Calculated properties

[rVV10] ScGe2SbTe5 (P3m1, no. 156): cell volume per atom = 30.5 Å3/atom
[PET-OMat-S (machine-learned potential)] SiC (C2/m, no. 12): cell volume per atom = 10.9 Å3/atom; vs experiment: SiC (R3m): volume = 10.33 Å³/atom (diffraction)
[DFT (PBEsol)] RuFe2Ni (P4/mmm), +1% uniaxial strain along [001]: cell volume per atom = 11.6 Å3/atom
[r2SCAN meta-GGA] Mg2Cd4ZnS7 (R-3m), +2% biaxial strain in the (0001) plane: cell volume per atom = 19.4 Å3/atom
[LAK] Sn2ScTaO6 (Fm-3m, no. 225), at 20 gigapascals: cell volume per atom = 12.5 Å3/atom
[DFT (PBEsol)] Zr2CIn MAX phase (P6_3/mmc, no. 194): cell volume per atom = 18.0 Å3/atom
[DFT (PBEsol)] ScCdInO4 (R3m, no. 160): cell volume per atom = 13.6 Å3/atom
[SevenNet-l3i5 (machine-learned potential)] PtCrO2 (C2/m, no. 12), [001] axis strained uniaxially by +3%: cell volume per atom = 11.8 Å3/atom
[PBE+D3(BJ)] NbReS2Te2 (P-6m2), at 2 GPa: cell volume per atom = 20.3 Å3/atom
[CHGNet 0.3.0 (machine-learned potential)] MnFeTe2 (P-3m1, no. 164): cell volume per atom = 19.7 Å3/atom
[GFN1-xTB (tight binding)] 2H-SiGe, (0001)-plane biaxial strain: +1.5%: cell volume per atom = 23.7 Å3/atom
[PET-OMat-S (machine-learned potential)] NbTiO4 (Cmmm, no. 65): cell volume per atom = 11.5 Å3/atom